- Au3Cu (space group R-3m), (10-10) surface, 8.2 Å film: EAM (force field) surface energy 1.42 J/m²
- tetragonal Ni3 Pt2 (110) (space group #139), film thickness 7.6 Å: optB88-vdW vacuum work function 5.17 eV
- tetragonal In3 Pt1 Y4 (110) (space group #123), film thickness 12.5 Å: HSE (remark: doubtful: it includes the strain energy of another functional's geometry) surface energy 0.94 J/m²
- hexagonal Ga1 N1 Ti2 (10-10) (space group #194), film thickness 5.2 Å: HSE calculated E_gap 0.00 eV
- orthorhombic In2 Pt1 Sc1 (001) (space group #63), film thickness 3.8 Å: r²SCAN surface energy 1.32 J/m²
- tetragonal S2 Se1 Zn3 (space group #119), point defect Cd_Zn (next to 4 S), 1 of 15 replaced: r²SCAN a 3.900 angstrom, c-axis length 16.52 angstrom, mean distance between the dopant and its 4 nearest neighbours 2.521 angstrom, relative change in volume per atom 1.736 %
- ZrIrCo4 (space group F-43m), neutral Ir vacancy, 24-atom cell, from the pure elements: SevenNet-0 (machine-learned potential) energy of formation 2.29 eV
- hexagonal Sc5 Si3 (space group #193), point defect Gd_Sc (8-fold site), 1 of 20 replaced: HISS N(E) within ~0.4 eV of E_F 0.384 states/eV per atom, spin polarisation of the electronic states near the Fermi level 10.65 %, total spin moment m_s of the cell 9.267 μ_B, largest single-site spin moment (m_max) 7.258 μ_B
- SrCaO4 (space group C2/m): DFT-LDA calculated minimum direct energy gap 2.125 eV
- alpha-quartz GeO2 (space group #152), point defect Ni_Ge, 11.1% Ni doping: GGA-PBEsol total spin moment m_s of the cell 4 μ_B, largest single-site spin moment (m_max) 1.971 μ_B
- monoclinic Pt4 Ta1 (space group #12), neutral point defect V_Ta, 30 atoms per supercell: BEEF-vdW N(E) within ~0.4 eV of E_F 0.987 states/eV per atom
- cubic Au1 C1 Ti3 (space group #221), point defect Si_C, 1 of 8 replaced: AM05 N(E) within ~0.4 eV of E_F 0.828 states/eV per atom
- tetragonal Br1 I1 O2 Y2 (space group #99): DFT-LDA (remark: doubtful) hole effective mass (harmonic mean over directions) 0.667 m0
- triclinic Cu12 Ni1 Pt1 (space group #2): MACE-MPA-0 (machine-learned potential) shear modulus (VRH average) 51.44 GPa, Young's modulus E in the Hill approximation 137.8 GPa, highest Γ-point phonon frequency of the simulation cell 234.8 cm-1, E_mix (ref. NiCu6 and PtCu6, both C2/m) -4.715 meV atom⁻¹, ν (Hill average) 0.339, speed of sound (longitudinal, polycrystalline) 4.636 km/s
- CoCu (space group R-3m): r²SCAN+rVV10 N(E) within ~0.4 eV of E_F 0.568 states/eV per atom, spin polarisation of the electronic states near the Fermi level -52.42 %, largest single-site spin moment (m_max) 1.930 μ_B
- tetragonal Ce1 Ni2 Si2 (space group #139), neutral point defect V_Ce, 25-atom cell, μ_i = μ_i(pure element): PET-OMat-S (machine-learned potential) energy of formation 4.32 eV
- KCrS2 (space group P-3m1), (11-20) surface, 5.4 Å film: r²SCAN ionization potential (IP) 3.62 eV
- tetragonal Co1 Ni4 (110) (space group #87), film thickness 3.9 Å: r²SCAN+SOC magnetic moment 1.05 Bohr magnetons per atom
- hexagonal Au2 Ga1 Mg3 Y3 (space group #189), neutral point defect Au_Y, 27-atom cell, μ_i = μ_i(pure element): HSE (remark: doubtful: it includes the strain energy of another functional's geometry) energy of formation 1.31 eV
- tetragonal Cu2 Hg1 I4 (space group #111): r²SCAN calculated widest band gap in the vicinity of the Fermi level 1.034 eV, calculated energy of the lowest unoccupied state relative to the highest occupied state 0.560 eV; vs experiment: Cu2 Hg1 I4 (I-42m): band gap = 1.96 eV (film, optical measurement)
- orthorhombic O3 Sn1 Tl2 (space group #62), neutral point defect Li_i, 48-atom cell, μ_i = μ_i(pure element): GGA-PBEsol energy of formation -0.76 eV
- NbSe2I2 (space group C2/m), sheet, 1 layer: TASK ionization potential (IP) 5.36 eV
- tetragonal Rh1 Ti3 Zn2 (110) (space group #99), film thickness 8.8 Å: r²SCAN+D3(BJ) N(E) within ~0.2 eV of E_F 0.899 states/eV per atom
- cubic Al1 O4 V1 (space group #216), point defect Pb_Al, 1 of 8 replaced: r²SCAN+rVV10 (remark: doubtful: it includes the strain energy of another functional's geometry) ΔE_sub 6.22 eV
- tetragonal Ag3 Au4 Pd1 (space group #139): r²SCAN+SOC N(E) within ~0.2 eV of E_F 0.298 states/eV per atom
- monoclinic Ni5 Pd2 Pt2 (001) (space group #12), film thickness 11.0 Å: HISS (remark: doubtful: the run may have ended in a false, metastable or unconverged electronic or spin state) N(E) within ~0.2 eV of E_F 0.256 states/eV per atom, spin polarisation of the electronic states near the Fermi level -8.78 %, largest single-site spin moment (m_max) 1.516 μ_B
- rhombohedral I6 La1 Rb1 Tl2 (space group #146), point defect In_Tl (site 1 of 2), 1 of 6 replaced: SevenNet-0 (machine-learned potential) ΔE_sub 0.44 eV
- Ba2ZrFeO6 (space group I4/mmm), neutral O vacancy, 30-atom cell: GGA-PBEsol (remark: doubtful: the cell isn't fully relaxed) N(E) within ~0.4 eV of E_F 0.381 states/eV per atom, spin polarisation of the electronic states near the Fermi level -43.09 %, total spin moment m_s of the cell 10.43 μ_B, largest single-site spin moment (m_max) 2.896 μ_B
- orthorhombic Co2 Ge2 Ni1 (space group #51), point defect Ga_Co (10-fold site), 1 of 12 replaced: r²SCAN N(E) within ~0.4 eV of E_F 0.605 states/eV per atom
- orthorhombic Au1 Ga1 Sn1 Zr1 (space group #47), point defect Tl_Ga, 1 of 8 replaced: GGA-PBEsol ΔE_sub 0.92 eV
- monoclinic Ag1 Cu1 La1 (space group #12): GGA-PBEsol volume 21.1 Å^3/atom
- orthorhombic Cd2 Hg1 Se2 Te1 (100) (space group #44), film thickness 11.0 Å: r²SCAN surface energy 0.26 J/m²